DFT results

Zr3Nb3SnSb (zirconium niobium tin antimonide) [R3] / DFT (r2SCAN) / density of states within about 0.2 eV of the Fermi level: 1.226 states/eV per atom
NiPSe3 [R3], -1.5% biaxial strain in the (0001) plane / rev-vdW-DF2 / volume: 20.5 Å³/atom
MgZnO2 [Cm], +4.5% shear strain between [100] and [010] / DFT-PBE / energy relative to the unstrained cell: 3.357 meV/atom / shear stress: 1.946 GPa
zinc sulfide (ZnS) [P6_3/mmc] / WC / calculated band gap: 0.29 eV; vs experimental value: ZnS (cubic, F-43m): band gap 3.68 eV (298 K)
O4 Si1 Sn1 [Cmmm], (001) biaxial strain, ε = +0.8% / DFT-PBEsol / lowest optical phonon at the zone centre (negative if imaginary): 140.4 cm⁻¹
LaYSe3 (lanthanum yttrium selenide) [P3m1] / SCAN / mean electron mass: 0.56 m_e
alpha-quartz silica [P3_221], ε_[1-100] = -1.5%, uniaxial / DFT-PBEsol (remark: without LO-TO splitting) / top optical phonon: 1140 cm-1; vs experimental value: unstrained SiO2 (P3221): highest zone-centre phonon 1157 cm⁻¹ (1.5 K, infrared reflectivity fit)
S7 Se1 Sn4 [R3m] / HSE06@PBE / calculated smallest direct gap: 1.680 eV
Pb2TiHfO6 [I4mm] / DFT-PBEsol / lowest optical phonon at the zone centre (negative if imaginary): -34.05 cm⁻¹ / mean electronic relative permittivity: 6.908 / long-wavelength refractive index (mean over directions): 2.628 / birefringence (extraordinary less ordinary index): -0.055
CoFe intermetallic [Amm2] / revPBE / net moment: 2.16 μB/atom; vs experimental value: CoFe (Pm-3m): saturation moment per atom 2.42 μB (ordered alloy)
Nb1 S3 Se1 Sn1 [P3m1] / PBE+D3(BJ) / density: 5.218 g/cm³ / mean distance to the nearest neighbour: 2.562 Å / lattice constant a: 3.464 Å / lattice constant c: 11.84 Å / mean distance from the Sn site to its 6 nearest neighbours: 2.647 Å
GeSi3 [R3m], -1% biaxial strain in the (0001) plane / GFN1-xTB (tight binding) / lowest optical phonon at the zone centre (negative if imaginary): 78.52 cm⁻¹
Nb2W2Mo intermetallic [C2/m], (001) biaxial strain, ε = -2% / DFT (LDA) / longest distance from Mo to its first shell of neighbours: 2.821 Å / strain normal to the (001) plane: 2.530 %
YAlO3 [Imma], -1.5% uniaxial strain along [100] / DFT (r2SCAN) / longest distance from Al to its first shell of neighbours: 1.916 Å / mean transverse strain: 0.316 %
Al1 In1 P1 Sb1 [R3m], (0001) biaxial strain, ε = -2% / DFT (r2SCAN) (remark: without LO-TO splitting) / top optical phonon: 421 cm-1
YTi2CoH6 [Amm2] / DFT (LDA) / calculated band gap: 0.00 eV